Computed values

When AlGa2PAs2 [P3m1] ((11-20)-plane biaxial strain: -0.75%) is calculated with GW (G0W0@PBE), the calculated energy gap is 1.60 eV.
When LiAsF6 [R-3] (under biaxial strain of +1.6% in the (0001) plane, other dimensions fixed) is calculated with PBE0@PBE, the calculated energy gap is 8.98 eV.
When TiS2 [Pa-3] is calculated with HSE06, the calculated energy gap is 0.00 eV. In the lab, TiS2 (1T, P-3m1) shows a band gap of 0.17 eV.
When Zn3CdMg2S6 [P3m1] is calculated with HSE06@PBE, the calculated energy gap is 2.87 eV.
We ran PBE on gamma′-Fe4C (under biaxial strain of +3% in the (001) plane, other dimensions fixed) and found that its calculated energy gap is 0.00 eV.
When AlGa2ScO6 [R3] is calculated with HSE03, the calculated energy gap is 5.30 eV.
When Al3Pt2 [P-3m1] (at 8 gigapascals) is calculated with PBEsol, the calculated energy gap is 0.00 eV.
We ran PW91 on SnTiBa2O6 [P4/mmm] and found that its calculated energy gap is 1.78 eV.
When cubic InP [F-43m] ((001)-plane biaxial strain: +1%) is calculated with GW (G0W0@LDA), the calculated energy gap is 1.16 eV. As measured, unstrained InP (sphalerite, F-43m) has a band gap of 1.35 eV (at Γ).
We ran HSE06@PBE on a sheet of WPCl (remark: doubtful: the step to a band edge, which was taken from another method's bands, may not hold here) and found that its calculated energy gap is 1.60 eV.
We ran PBE+SOC on Ga2InN2As [P3m1] and found that its calculated energy gap is 0.00 eV.
When Al8Fe4Y [I4/mmm] is calculated with PBEsol, the calculated energy gap is 0.00 eV.
We ran PBE on antifluorite Na2S and found that its calculated energy gap is 2.47 eV.
We ran HSE06 on CuHgSTe [P-4m2] and found that its calculated energy gap is 0.00 eV.
When Ca2GeO4 [Pbam] is calculated with HSE06@PBE, the calculated energy gap is 4.54 eV.
We ran r2SCAN on Ni3Ta [Fm-3m] and found that its calculated energy gap is 0.00 eV.
When w-BN is calculated with HSE06, the calculated energy gap is 6.51 eV. When BN (hexagonal, P63/mmc) is measured, the band gap is 5.96 eV.
We ran HSE06@PBE on Mg2PBr [P3m1] (under biaxial strain of -3.6% in the (0001) plane, other dimensions fixed) and found that its calculated energy gap is 2.48 eV.
We ran HSE06 on ZrPbY2O6 [R32] and found that its calculated energy gap is 3.00 eV.
We ran LAK on Ti2La3N3O4 [I-4m2] (+2% axial strain in the [110] direction) and found that its calculated energy gap is 1.57 eV.
We ran HSE06@PBE on Ga3AlN4 [P3m1] (+2% uniaxial strain along [0001]) and found that its calculated energy gap is 3.18 eV. In the lab, Al0.25Ga0.75N (alloy) shows an optical gap of 4.2 eV (film, nanostructure, 10 K, approximate absorption edge, waveguide layer in GaN quantum dot heterostructure, photoluminescence excitation).
When rutile (TiO2) (under biaxial strain of +3.6% in the (001) plane, other dimensions fixed) is calculated with LDA, the calculated energy gap is 1.91 eV. When unstrained TiO2 (rutile, P42/mnm) is measured, the band gap is 3.02 eV (direct).
We ran LDA on La2Sn2O7 [Fd-3m] and found that its calculated energy gap is 2.80 eV. Experimentally, it has a band gap of 4.3 eV (pyrochlore).
When a freestanding sheet of GaInTe2 is calculated with r2SCAN+SOC, the calculated energy gap is 1.48 eV.
When a freestanding sheet of W2Se3Te is calculated with r2SCAN+rVV10, the calculated energy gap is 1.52 eV.
When Y3AgS3TeSe [P-6] is calculated with HSE06@PBE, the calculated energy gap is 2.49 eV.
We ran PW91 on BiFeZr2Te2 [P-4m2] and found that its calculated energy gap is 0.00 eV.
When a freestanding sheet of CuGeO2 (same cell size and shape as CuSnO2) is calculated with PBEsol, the calculated energy gap is 0.00 eV.
We ran r2SCAN on a sheet of SnSSe and found that its calculated energy gap is 1.34 eV.
When Ni7PdGe7Si [Pm] (under biaxial strain of +1.6% in the (001) plane, other dimensions fixed) is calculated with PBE, the calculated energy gap is 0.00 eV.
We ran PBEsol+SOC on Ca2PH [P-6m2] (at 6 GPa) and found that its calculated energy gap is 1.36 eV.
When KYS2 [R-3m] (+3% uniaxial strain along [1-100]) is calculated with GW (G0W0@PBE), the calculated energy gap is 3.84 eV. In the lab, KYS2 (R-3m) shows a band gap of 4.01 eV (doped, band edge in photoluminescence excitation).